Calculated properties

formula, space group, method, remark, mean atomic volume [Å³ per atom], experimental value
monoclinic La2YIn3Se6, C2/m, DFT-r2SCAN, -, 30.8, -
CaNi4Sb2, I4/mcm, SevenNet-l3i5 (machine-learned potential), -, 16.5, -
Ta3Au, P4/mmm, EAM (force field), doubtful: it relaxed to a cell whose proportions differ from the given one's by over 8%, 18.4, Ta3Au (Pm-3n): volume = 17.78 Å³/atom (diffraction)
PdAgSn2, P-3m1, DFT-r2SCAN, -, 21.5, -
orthorhombic V3CrRh20, Fmm2, DFT-r2SCAN, -, 13.5, -
tetragonal SnCd2HgS4, I-4, DFT-PBEsol, -, 26.7, -
orthorhombic CaCoGa4, Pmma, SevenNet-l3i5 (machine-learned potential), -, 17.6, -
ZrMn3In6, Pm, DFT-HSE06, -, 21.4, -
tetragonal MgCd2Hg2Se5, I-4m2, DFT-PBEsol, -, 28.1, -
rhombohedral Na4BaAs2, R-3m, DFT-r2SCAN, -, 27.0, -
monoclinic Cu3AlIn2Se6, C2, rVV10, -, 23.5, -
Heusler DyPd2In, -, SevenNet-0 (machine-learned potential), -, 19.7, volume = 18.97 Å³/atom (diffraction)
Rb2PdH2, I4/mmm, MACE-MPA-0 (machine-learned potential), -, 23.9, -
tetragonal Pt3Cu, P4/mmm, DFT-PBEsol, -, 14.2, -
orthorhombic Fe2CoNiGe8, Immm, DFT-r2SCAN, -, 16.7, -
orthorhombic Sr2Zn3O5, Immm, DFT-r2SCAN, -, 12.9, -
Ta3Te2, I4/mmm, rev-vdW-DF2, -, 22.4, -
rhombohedral BaMg2Zn2Ge2, R-3m, DFT-r2SCAN, -, 21.8, -
LaTaO4, P2/c, DFT-PBEsol, -, 13.6, LaTaO4 (Cmc21): volume = 13.70 Å³/atom (diffraction)
Fe3InSn2, Cmmm, DFT-HSE06, not the ground state, 19.3, -
trigonal Sc2Se3, P-3m1, HSE06+D3, -, 24.9, -
ZrNb2Al4, I4/mmm, DFT-PBEsol, -, 17.3, -
SrAgO2, C2/m, DFT-r2SCAN, -, 15.4, -
tetragonal WCr8, I4/mmm, PET-OMat-S (machine-learned potential), -, 12.1, -
orthorhombic Ti2O3, Pbcn, DFT-r2SCAN, -, 10.1, Ti2O3 (R-3c): volume = 10.44 Å³/atom (diffraction)
monoclinic Ti10B3C3Si4, P2/m, DFT-PBEsol, -, 12.6, -
Mg2ZnO3, Ama2, DFT-PBEsol, -, 14.5, -
In4AlP3Sb2, Imm2, DFT-r2SCAN, -, 28.1, -
tetragonal Cu2SiSe4, I-42m, PET-OMat-S (machine-learned potential), -, 22.7, -
Ba2SrCaSe2S2, P2/m, DFT-PBEsol, -, 29.6, -
rhombohedral Sn4P7N, R3, MACE-MPA-0 (machine-learned potential), -, 20.4, -
orthorhombic Nb6Mo5Ge, Immm, PET-OMat-S (machine-learned potential), -, 16.9, -